When tetragonal ordered Cd$_{0.5}$Zn$_{0.5}$Se (P-4m2) is calculated with DFT-PBEsol, the mean atomic volume is 25.2 Å^3/atom.
When orthorhombic ordered W$_{0.25}$Mo$_{0.75}$S$_2$ (Cmcm) is calculated with rev-vdW-DF2, the mean atomic volume is 17.9 Å^3/atom.
When tetragonal TiHf$_2$C$_2$N (I4mm) is calculated with DFT-PBEsol, the mean atomic volume is 11.3 Å^3/atom.
We ran DFT (LDA) on AlGe2TaO6 (Fm-3m) (at 8 GPa) and found that its mean atomic volume is 10.6 Å^3/atom.
When rhombohedral ordered GaP$_{0.75}$As$_{0.25}$ (R3m) is calculated with PET-OMAD-S (machine-learned potential), the mean atomic volume is 20.7 Å^3/atom.
When tetragonal intermetallic TiTaNbCo$_9$ (P4mm) (-1% (001) biaxial strain) is calculated with PW91, the mean atomic volume is 11.6 Å^3/atom.
We ran DFT-PBE on CoNi2Si6 (I4/mmm) (+1% biaxial strain in the (110) plane) and found that its mean atomic volume is 13.2 Å^3/atom.
We ran DFT (LDA) on monoclinic CrOCl (P2/c) and found that its mean atomic volume is 14.5 Å^3/atom.
When ZrSi3C4 (Pm) (at 3 GPa) is calculated with DFT-PBEsol, the mean atomic volume is 12.4 Å^3/atom.
When tetragonal intermetallic Ga$_2$Ni$_2$Sn (P4/mbm) is calculated with DFT-PBE, the mean atomic volume is 15.3 Å^3/atom.
When tetragonal ZrO$_2$ is calculated with DFT-PBE, the mean atomic volume is 11.4 Å^3/atom. When ZrO2 (P42/nmc) is measured, the volume is 11.13 Å³/atom (diffraction).
We ran PBE+U on orthorhombic lead cobalt fluoride (Pb$_2$CoF$_6$) (Cmce) and found that its mean atomic volume is 16.4 Å^3/atom.
We ran DFT-PBE on cubic vanadium nickel germanide (V$_6$Ni$_{16}$Ge$_7$) (Fm-3m) and found that its mean atomic volume is 12.4 Å^3/atom.
When tetragonal hafnium tantalum niobium nitride (HfTaNb$_2$N$_4$) (P4/mmm) is calculated with SevenNet-0 (machine-learned potential), the mean atomic volume is 11.5 Å^3/atom.
We ran MACE-MPA-0 (machine-learned potential) on Zn2SnSiO6 (R3) and found that its mean atomic volume is 10.2 Å^3/atom.
When hexagonal tantalum arsenide (TaAs) (P-6m2) (+1.5% (0001) biaxial strain) is calculated with PET-MAD-S 1.6 (machine-learned potential), the mean atomic volume is 17.7 Å^3/atom.
We ran rev-vdW-DF2 on monoclinic GaAsP$_2$Se$_6$ (P2$_1$) and found that its mean atomic volume is 24.7 Å^3/atom.
We ran DFT-PBEsol on orthorhombic niobium titanium oxide (NbTi$_3$O$_8$) (Immm) and found that its mean atomic volume is 10.7 Å^3/atom.
We ran PET-OMat-S (machine-learned potential) on w-AlN (uniaxial strain ε = +2% along [0001]) and found that its mean atomic volume is 10.8 Å^3/atom. As measured, unstrained AlN (P63mc) has a volume of 10.43 Å³/atom (diffraction).
We ran PET-MAD-S 1.6 (machine-learned potential) on tetragonal intermetallic Au$_2$CuAl (I-4m2) and found that its mean atomic volume is 15.2 Å^3/atom.
We ran vdW-DF-cx on AgAlO2 (P4/mmm) and found that its mean atomic volume is 12.2 Å^3/atom. When AgAlO2 (P63/mmc) is measured, the volume is 11.09 Å³/atom (diffraction).
We ran DFT-PBEsol on alpha-GaN and found that its mean atomic volume is 11.5 Å^3/atom. In the lab, it shows a volume of 11.52 Å³/atom (diffraction).
We ran PET-OMAD-S (machine-learned potential) on Sc2Ni2Sn (P4/mbm) (-0.75% uniaxial strain along [001]) and found that its mean atomic volume is 16.4 Å^3/atom. In experiments on unstrained Sc2Ni2Sn (P4/mbm), the volume is 17.00 Å³/atom (diffraction).
We ran PBE+D3(BJ) on orthorhombic K$_2$PbSiO$_4$ (Pmmm) and found that its mean atomic volume is 15.1 Å^3/atom.
We ran SevenNet-0 (machine-learned potential) on trigonal Co$_3$NiSiSn (P3m1) and found that its mean atomic volume is 12.3 Å^3/atom.
When bcc In is calculated with DFT-PBEsol, the mean atomic volume is 25.7 Å^3/atom. In the lab, In (I4/mmm) shows a volume of 26.14 Å³/atom (diffraction).
We ran DFT-PBEsol on rock-salt BaTe and found that its mean atomic volume is 42.3 Å^3/atom. In experiments on BaTe (Fm-3m), the volume is 42.62 Å³/atom (diffraction).
When trigonal ordered In$_{0.75}$Ga$_{0.25}$Te (P3m1) is calculated with r2SCAN+D3(BJ), the mean atomic volume is 34.5 Å^3/atom.
When monoclinic VOF$_3$ (P2$_1$/c) (-0.75% (010) biaxial strain) is calculated with PBE+D3(BJ), the mean atomic volume is 13.8 Å^3/atom. In the lab, unstrained VOF3 (P21/c) shows a volume of 13.02 Å³/atom (183 K, diffraction).
When hexagonal rubidium carbide (RbC$_8$) (P6/mmm) (-3% (0001) biaxial strain) is calculated with CHGNet 0.3.0 (machine-learned potential), the mean atomic volume is 14.3 Å^3/atom.
When tetragonal barium telluride (BaTe$_3$) (P-42$_1$m) is calculated with DFT-PBEsol, the mean atomic volume is 33.0 Å^3/atom.
When YAl3N4 (Pm) is calculated with DFT-PBE, the mean atomic volume is 12.4 Å^3/atom.